| Compound | Symmetry | System | Functional | Remark | Result | experiment |
|---|---|---|---|---|---|---|
| rhombohedral BiSc2AlO6 | R3 | - | PET-OMat-S (machine-learned potential) | - | volume 12.2 Å³ per atom | - |
| monoclinic ScInSi2O7 | C2 | strained +1.5% in shear between [010] and [001] | DFT (PBEsol) | - | hole mass (harmonic mean over directions) 2.250 m_e; energy relative to the unstrained cell 0.708 meV/atom; shear stress 1.262 GPa | - |
| rhombohedral Mg3Zn4O7 | R3m | - | DFT (PBE) | - | volume 12.3 Å³ per atom | - |
| rhombohedral Li8HfO6 | R-3 | (0001) in-plane biaxial strain of +0.8% | DFT (PBEsol) | - | volume 8.9 Å³ per atom | - |
| Sb2S3 | - | ultrathin sheet, in-plane ε_xx = ε_yy = -1% | HSE06 hybrid DFT | - | ionization potential 6.58 eV | - |
| Bi2Te2S | - | ultrathin sheet, in-plane ε_xx = ε_yy = +2% | PBE0@PBE | - | computed band gap 1.85 eV | - |
| hexagonal PdRuSi | P-62m | - | WC | - | computed band gap 0.00 eV | - |
| rhombohedral ordered AlP0.5Sb0.5 | R3m | 2 GPa | r2SCAN meta-GGA | - | lowest optical phonon at the zone centre (negative if imaginary) 77.02 cm⁻¹ | - |
| hexagonal ordered Ge1.5Si1.5N4 | P-6 | - | DFT (PBE) | - | formation energy -0.55 eV per atom | - |
| MoWO5 | I4mm | - | DFT (PBE) | - | lattice constant a 5.266 Å; lattice constant c 9.087 Å; density 4.741 g/cm³; mean distance to the nearest neighbour 1.882 Å; shortest distance from O to its first shell of neighbours 1.848 Å; longest distance from O to its first shell of neighbours 1.913 Å | - |
| HfTaSn2S8 | - | ultrathin sheet | DFT-LDA | - | computed band gap 0.00 eV | - |
| SrAl2SnO6 | R32 | - | DFT (PBEsol) | - | mean electron effective mass 0.26 electron masses | - |
| cubic Rb2PtI6 | Fm-3m | (001) in-plane biaxial strain of -1.5% | mBJ | - | computed band gap 0.84 eV | unstrained Rb2PtI6 (Fm-3m): band gap = 1.33 eV (powder) |
| tetragonal CdSiSb2 | P4/mmm | - | DFT (PBEsol) | - | density 7.025 g/cm³; mean distance to the nearest neighbour 3.025 Å; lattice constant a 3.457 Å; lattice constant c 7.596 Å; mean distance from the Cd site to its 14 nearest neighbours 3.391 Å | - |
| hexagonal HfS2 | P63mc | - | PBE+D3(BJ) | - | computed band gap 0.97 eV | HfS2 (phase not stated): band gap = 2.0 eV (bulk) |
| C | Fmmm | +2% uniaxial strain along [100], other dimensions held | r2SCAN meta-GGA | - | computed band gap 0.00 eV | unstrained C (diamond, Fd-3m): band gap = 5.5 eV |
| NbWMo2S8 | P-6m2 | at 0.5 GPa | GFN1-xTB (tight binding) | - | volume 17.0 Å³ per atom | - |
| rhombohedral ordered Cd0.2Mg0.8S0.8Te0.2 | R3m | - | MACE-MPA-0 (machine-learned potential) | - | bulk modulus 47 GPa | - |
| tetragonal ordered Si0.5Ge0.5O2 | P-421m | - | HSE06 hybrid DFT | - | computed band gap 4.63 eV | - |
| orthorhombic InBi | Pmmn | - | vdW-DF2 | - | volume 36.2 Å³ per atom | InBi (P4/nmm): volume = 29.88 Å³/atom (diffraction) |
| LuSi2TaO8 | I-4m2 | - | DFT (PBEsol) | - | mean electron effective mass 1.67 electron masses | - |
| orthorhombic Ta2S5 | Pmmn | - | MACE-MPA-0 (machine-learned potential) | doubtful: it relaxed to a cell whose proportions differ from the given one's by over 8% | energy relative to the Pmm2 structure -90.61 meV/atom | - |
| trigonal HfSi7C8 | P3m1 | - | GFN1-xTB (tight binding) | - | volume 11.9 Å³ per atom | - |
| ZrTiGe2 | R-3m | +0.8% uniaxial strain along [0001] | revTPSS | doubtful | mean Fermi velocity 3.796 10⁵ m/s | - |
| tetragonal IrCuHg2 | P4/mmm | - | DFT (PBE) | - | formation energy 0.40 eV per atom | - |
| C54 TiGe2 | Fddd | uniaxial strain ∥ [010]: +1.5% | MACE-MPA-0 (machine-learned potential) | - | energy relative to the unstrained cell 2.692 meV/atom; uniaxial stress, positive in tension 3.533 GPa | - |
| 4H-SiC | - | 6 GPa | DFT (PBEsol) | - | change in volume -2.534 % | - |
| monoclinic Ti3SiO8 | C2/m | under biaxial strain of +1.6% in the (001) plane, other dimensions fixed | DFT (PBE) | doubtful | energy relative to the unstrained cell 7.817 meV/atom | - |
| VWO5 | I4mm | - | DFT (PBE) | - | density of states within about 0.2 eV of the Fermi level 0.316 states/eV per atom | - |
| orthorhombic Ba3MnSi3 | Cmce | - | DFT (PBE) | - | volume 31.6 Å³ per atom | - |
| monoclinic SrV2F8 | C2/m | - | PBE+U | - | largest spin moment on one atom 1.920 μB | - |
| monoclinic ordered Mg0.25Cd0.25Zn0.5O | Cm | - | DFT (PBEsol) | - | mean electron effective mass 0.16 electron masses | - |